Computed values

## cubic CeB6 (Pm-3m, No. 221)
r2SCAN results
remark: the magnetic order is undecided
net magnetic moment: 0.0 μB per atom

## tetragonal SrGdBi (I4/mmm, No. 139)
r²SCAN+rVV10 results
net magnetic moment: 2.8 μB per atom

## triclinic LaLuCu2W4O16 (P1, No. 1)
HSE06 results
net magnetic moment: 0.0 μB per atom

## monoclinic MnAsSe4 (C2/m, No. 12)
r²SCAN+rVV10 results
remark: the magnetic order is undecided
net magnetic moment: 0.4 μB per atom

## trigonal Rb3Bi2I6Br3 (P-3m1, No. 164)
r²SCAN+rVV10 results
net magnetic moment: 0.0 μB per atom

## hexagonal NaLaSn (P6_3/mmc, No. 194)
r²SCANh results
net magnetic moment: 0.0 μB per atom

## monoclinic ScNbO4 (C2/m, No. 12)
HSE06 results
net magnetic moment: 0.0 μB per atom

## Ga4SnSb2Se (I-42m)
HSE06+D3 results
net magnetic moment: 0.0 μB per atom

## LiCdVO4 (Cmcm)
r²SCAN+U results
net magnetic moment: 0.0 μB per atom

## cubic AuO (F-43m, No. 216)
r2SCAN results
net magnetic moment: 0.0 μB per atom

## orthorhombic Sc3ZrN4 (Cmmm, No. 65)
r²SCAN+rVV10 results
net magnetic moment: 0.0 μB per atom

## monoclinic NiGa7Al24N32 (Cm, No. 8)
r2SCAN results
remark: the magnetic order is undecided
net magnetic moment: 0.0 μB per atom

## rhombohedral BaRhHf7O16 (R3, No. 146)
r²SCAN0 results
net magnetic moment: 0.1 μB per atom

## cubic HfZn3 (Pm-3m, No. 221)
r2SCAN results
net magnetic moment: 0.0 μB per atom

## orthorhombic ZrTaN3 (Ibca, No. 73)
r2SCAN results
net magnetic moment: 0.0 μB per atom

## La2Ir5B4 (Fmmm)
r2SCAN results
net magnetic moment: 0.0 μB per atom

## tetragonal NaGaTe2 (I-42d, No. 122)
r²SCAN+rVV10 results
net magnetic moment: 0.0 μB per atom

## tetragonal HfCu (P4/nmm, No. 129)
r2SCAN results
net magnetic moment: 0.0 μB per atom

## trigonal La7ScTi8Sb8O48 (P312, No. 149)
r2SCAN results
net magnetic moment: 0.0 μB per atom

## triclinic Ag8InGa7Se8S8 (P1, No. 1)
r²SCANh results
net magnetic moment: 0.0 μB per atom

## Sc16In15AlO48 (R3)
r²SCANh results
net magnetic moment: 0.0 μB per atom

## ErPd2Ge (Pnma)
r2SCAN results
remark: 4f moments left out
net magnetic moment: 0.0 μB per atom

## orthorhombic SrNi2Zn (Pmma, No. 51)
r2SCAN results
net magnetic moment: 0.0 μB per atom

## rhombohedral Mg7NbO6(O2)5 (R3, No. 146)
r2SCAN results
net magnetic moment: 0.0 μB per atom

## tetragonal Al2GeTe (I-42d, No. 122)
r²SCAN+rVV10 results
net magnetic moment: 0.0 μB per atom

## rhombohedral SnSi4Te4Se (R3m, No. 160)
vdW-DF-cx results
net magnetic moment: 0.0 μB per atom

## tetragonal TiV2N (P4/nmm, No. 129)
r2SCAN results
net magnetic moment: 0.0 μB per atom

## tetragonal FePd2Au (P4/mmm, No. 123)
OFR2 results
net magnetic moment: 0.9 μB per atom

## triclinic Na2Cu5Si4O14 (P-1, No. 2)
r2SCAN results
net magnetic moment: 0.0 μB per atom

## Mn4FeGe3 (P-31m)
r2SCAN results
net magnetic moment: 1.9 μB per atom
observed: Mn0.8Fe0.2Ge0.6 (alloy, P63/mcm): saturation moment per atom 1.312 μB (Sucksmith balance)

## tetragonal LiAgGa2 (I-4m2, No. 119)
r²SCAN+rVV10 results
net magnetic moment: 0.0 μB per atom

## rhombohedral V16Si7CO56 (R-3, No. 148)
r2SCAN results
net magnetic moment: 0.0 μB per atom